CsC (P-62m): theory against experiment

Lattice constant a
- calculated, r2SCAN meta-GGA: 8.609 Å
- expt.: 8.637 Å